{"formula": "AgGaNBr (11-20)", "sg": "R3m, #160", "case": "6.7 Å slab", "xc": "PBEsol", "mean distance to the nearest neighbour [Å]": 2.115, "distance between the film's outermost nuclei [Å]": 6.831, "shortest distance between two atoms [Å]": 1.834}
{"formula": "Zn2SSe (11-20)", "sg": "R3m, #160", "case": "7.8 Å slab", "xc": "HSE06@PBE", "electron affinity [eV]": 3.32}
{"formula": "KFeCl3 (001)", "sg": "Pnma, #62", "case": "7.1 Å slab", "xc": "PBEsol", "ionization energy [eV]": 3.94}
{"formula": "NbWTi2O8", "sg": "Immm", "xc": "revPBE", "remark": "doubtful: it includes the strain energy of another functional's geometry", "energy of mixing from WTiO4 and NbTiO4 in the Cmmm structure [meV/atom]": -1.221}
{"formula": "Na6AuAgO4", "sg": "Cmmm, #65", "xc": "PBE", "energy of formation [eV/atom]": -1.06}
{"formula": "GaAlN2", "sg": "P3m1, #156", "case": "silicon on the gallium site, 1 of 9 replaced", "xc": "PET-OMAD-S (machine-learned potential)", "substitution energy [eV]": -1.33}
{"formula": "Sc4InN5", "sg": "I4/mmm, #139", "xc": "PET-OMat-S (machine-learned potential)", "bulk modulus [GPa]": 184}
{"formula": "Y2ScInAl8N12", "sg": "Cm", "xc": "r2SCAN", "hole mass (harmonic mean over directions) [m_e]": 1.469, "energy of mixing from YScAl4N6 and YInAl4N6 in the Cm structure [meV/atom]": -1.634}
{"formula": "Zn6S5Se", "sg": "P3m1, #156", "case": "chlorine on the sulfur site (site 3 of 5), 1 of 20 replaced", "xc": "SevenNet-0 (machine-learned potential)", "substitution energy [eV]": 0.12}
{"formula": "Si2CGe (11-20)", "sg": "P3m1, #156", "case": "5.3 Å slab", "xc": "PBE", "surface energy [J/m2]": 1.01}
{"formula": "titanium disulfide (TiS2)", "sg": "P-3m1, #164", "case": "isolated sheet, number of layers: 2", "xc": "LDA (VWN)", "remark": "doubtful", "density of states within about 0.2 eV of the Fermi level [states/eV per atom]": 0.161}
{"formula": "BaHfAl4", "sg": "F-43m, #216", "case": "titanium on the hafnium site, 1 of 4 replaced", "xc": "WC", "density of states within about 0.4 eV of the Fermi level [states/eV per atom]": 0.604, "spin polarisation near the Fermi level [%]": 6.80, "net spin moment of the cell [μB]": 2.139, "largest spin moment on one atom [μB]": 1.478}
{"formula": "cadmium sulfide (CdS)", "sg": "P63/mmc, #194", "case": "(11-20) face, 11.5 Å slab", "xc": "LDA", "calculated band gap [eV]": 0.96, "experiment": "bulk CdS (phase not stated): band gap = 2.4 eV (bulk macrocrystals)"}
{"formula": "Pb3SSe2", "sg": "Immm, #71", "xc": "PET-OMat-S (machine-learned potential)", "energy of formation [eV/atom]": -0.56}
{"formula": "cubic Laves phase HfZn2", "case": "neutral hydrogen interstitial, supercell of 24 atoms", "xc": "PBE", "largest shift of a host atom [Å]": 0.106}
{"formula": "Ga3AlAs2PSb", "sg": "Pm, #6", "xc": "PET-OMAD-S (machine-learned potential)", "energy of formation [eV/atom]": -0.28}
{"formula": "HfTiN2", "sg": "P4/mmm, #123", "case": "phosphorus on the nitrogen site (next to 2 Hf and 4 Ti), 12.5% P-doped", "xc": "PBEsol", "lattice constant a [Å]": 3.144, "lattice constant c [Å]": 4.530, "mean distance from the doped site to its 6 nearest neighbours [Å]": 2.410, "change in volume per atom [%]": 6.969}
{"formula": "HfNb2TiC4 (010)", "sg": "C2/m, #12", "case": "4.7 Å slab", "xc": "LDA", "work function [eV]": 4.17}
{"formula": "aluminum nitride (AlN)", "xc": "PBE+D3", "remark": "doubtful: it includes the strain energy of another functional's geometry", "energy of formation [eV/atom]": -1.49, "experiment": "formation enthalpy = -76.1 kcal/mol (298 K, dissociation pressure)"}
{"formula": "GeSb2S4", "sg": "R3m, #160", "case": "neutral vacant sulfur site (site 3 of 4), supercell of 28 atoms", "xc": "HSE06@PBE", "calculated widest gap near the Fermi level [eV]": 0.267, "calculated gap between filled and empty levels [eV]": 0.267}
{"formula": "tetragonal LaOCl", "sg": "P4/nmm", "case": "(100) surface, 10.3 Å film", "xc": "r2SCAN", "electron affinity [eV]": 1.25}
{"formula": "Ba4BiSb (100)", "sg": "I4mm, #107", "case": "5.3 Å slab", "xc": "PBE", "mean distance to the nearest neighbour [Å]": 3.500, "distance between the film's outermost nuclei [Å]": 4.996, "shortest distance between two atoms [Å]": 3.441}
{"formula": "L12 Pt3Ga", "xc": "MACE-MPA-0 (machine-learned potential)", "volume [Å³/atom]": 15.3, "experiment": "Pt3Ga (P4/mbm): volume = 14.76 Å³/atom (diffraction)"}
{"formula": "magnesium oxide (MgO)", "case": "(001) face, 12.8 Å slab", "xc": "HSE06@PBE", "calculated band gap [eV]": 5.12, "experiment": "bulk MgO (Fm-3m): band gap = 7.8 eV"}